Calculated properties

Within r2SCAN+rVV10, monoclinic Ge₃S₅ (C2/m, monoclinic) is found to have an atomic volume of 24.0 A^3/atom.

triclinic MoPNSe₃ (P1, triclinic) was studied in r2SCAN+rVV10, where its atomic volume equals 21.6 A^3/atom.

InSnSiSb (Pc) was studied in r2SCAN+rVV10, where its atomic volume equals 31.2 A^3/atom.

Within DFT-r2SCAN, Ba3Zn2O5 (C2/m) is found to have an atomic volume of 17.8 A^3/atom.

monoclinic SrInRhO₄ (P2₁/c, monoclinic) was studied in DFT-r2SCAN, where its atomic volume equals 12.4 A^3/atom.

monoclinic TbInSiO₅ (P2₁/c, monoclinic) was studied in DFT-r2SCAN, where its atomic volume equals 13.6 A^3/atom.

monoclinic Al₂Te₂S (Cc, monoclinic) was studied in r2SCAN+rVV10, where its atomic volume equals 28.8 A^3/atom.

monoclinic Au₂O₃Se₃S (P2₁/c, monoclinic) was studied in r2SCAN+rVV10, where its atomic volume equals 19.7 A^3/atom.

Within DFT-r2SCAN, trigonal Ni₂CuC₂ (P-3m1, trigonal) is found to have an atomic volume of 9.6 A^3/atom.

tetragonal MnInAl₂ (P4/nmm, tetragonal) was studied in DFT-r2SCAN, where its atomic volume equals 17.4 A^3/atom.

monoclinic CuIn₂WO₄ (P2/m, monoclinic) was studied in DFT-r2SCAN, where its atomic volume equals 14.6 A^3/atom.

Within r2SCAN+U, monoclinic CuMoO₄ (C2/c, monoclinic) is found to have an atomic volume of 13.6 A^3/atom. Measurements on CuMoO4 (P-1) find a volume of 12.68 Å³/atom (diffraction).

orthorhombic Nb₁₀V₁₄GaSn₇H₂ (Cmmm, orthorhombic) was studied in DFT-r2SCAN, where its atomic volume equals 16.1 A^3/atom.

hexagonal LiBaAs (P-6m2, hexagonal) was studied in HSEsol, where its atomic volume equals 26.2 A^3/atom.

Within r2SCAN+U, CaCu3MnTc3O12 (R-3) is found to have an atomic volume of 10.3 A^3/atom.

Within DFT-r2SCAN, Ba3BiSnO4 (Cmcm) is found to have an atomic volume of 21.6 A^3/atom.